DFT-r2SCAN run on strontium palladium tungsten oxide (Sr₂PdWO₆) (space group #225) finished: heat of formation = -2.36 eV atom⁻¹
r2SCAN+rVV10 run on thallium barium selenide (Tl₂Ba₂Se₃) (space group #166) finished: heat of formation = -1.55 eV atom⁻¹
DFT-PBE run on tantalum ruthenium silicide (TaRuSi) (space group #46) finished: heat of formation = -0.64 eV atom⁻¹
DFT-r2SCAN run on orthorhombic lithium iron(III) oxide (space group #59) finished: heat of formation = -1.89 eV atom⁻¹ [experiment: LiFeO2 (alloy, Fm-3m): formation enthalpy -750.7 kJ/mol, or -1.945 eV/atom (solution calorimetry)]